Calculated properties

[PET-MAD-S 1.6 (machine-learned potential)] tetragonal HgIn2Te4 (I-4): atomic volume = 36.2 A^3/atom [experimental value: volume 33.81 Å³/atom (diffraction)]